Simulation summary

PBEsol predicts that a neutral hydrogen interstitial (H_i) in PdTe2 (P-3m1, No. 164) (supercell size: 27 atoms, chemical potential limit: Pd-rich) has a ΔEf of 0.82 eV.

PBEsol gives the (010) surface of Sb2SSeTe (P21/m) (8.1 Å film) an average nearest-neighbor distance of 2.564 Å, an extent of the slab's atomic coordinates along the surface normal of 6.477 Å and a shortest interatomic distance of 2.438 Å.

LDA predicts that spinel CdAl2O4 (remark: doubtful: it includes the strain energy of another functional's geometry) has a formation enthalpy of -2.73 eV per atom. When CdAl2O4 (Fd-3m) is measured, the formation enthalpy is -1917 kJ/mol (298 K, Kubaschewski's thermochemical tables).

AM05 gives the neutral carbon vacancy (VC) (site 3 of 3) in Pb2Si3C5 (C2, No. 5) (30-atom host supercell, chemical potentials taken from the elemental phases) (remark: doubtful: it includes the strain energy of another functional's geometry) a ΔEf of 1.00 eV.

r2SCAN+rVV10 predicts that α-SnO (P4/nmm) has an atomic volume of 17.2 Å³ per atom. In experiments on SnO (P4/nmm), the volume is 18.13 Å³/atom (296 K, diffraction).

PBE predicts that CsAlO2 (Fd-3m, No. 227) has a calculated widest band gap in the vicinity of the Fermi level of 4.275 eV and a calculated energy of the lowest unoccupied state relative to the highest occupied state of 4.275 eV.

PBEsol predicts that a ScTaO4(100) slab (I-4m2, No. 119) (5.9 Å thick film) has an E_surf of 1.06 J/m².

r2SCAN+rVV10 gives a EuB6(110) slab (Pm-3m, No. 221) (5.8 Å thick film) a calculated band gap of 0.00 eV.

PBEsol gives a TiCrH(110) slab (Amm2, No. 38) (6.2 Å thick film) (remark: doubtful) an extent of the slab's atomic coordinates along the surface normal of 5.305 Å and a shortest interatomic distance of 1.713 Å.

LDA predicts that a Te5Se(100) slab (C2, No. 5) (5.9 Å thick film) has an E_surf of 0.41 J/m².

PET-OMat-S (machine-learned potential) predicts that selenium substituting for tellurium (SeTe) in Sc6NiTe2 (P31m, No. 157) (1/6 substitution) has a substitution energy of -0.40 eV.

LDA gives a sheet of BN (Fmm2) (1 layer) a directionally averaged hole effective mass (harmonic mean) of 0.626 m₀.

rSCAN gives vanadium substituting for titanium in Ti2MnCo (Fm-3m, No. 225) (1/16 substitution) an electronic density of states near the Fermi level (within about 0.4 eV) of 0.483 states/eV per atom.

LDA predicts that a ScAlN2(10-10) slab (R-3m, No. 166) (5.2 Å thick film) has an average nearest-neighbor distance of 1.917 Å, an extent of the slab's atomic coordinates along the surface normal of 4.800 Å and a shortest interatomic distance of 1.810 Å.

PBE gives chlorine substituting for tellurium (ClTe) in Pb3S2Te (P-3m1, No. 164) (1/4 substitution) a substitution energy of -0.61 eV.

PBE gives an Ag(111) slab (12.0 Å thick film) a work function Φ of 4.42 eV. As measured, it has a work function of 4.72 eV (fcc, (111) face, photoelectric measurement).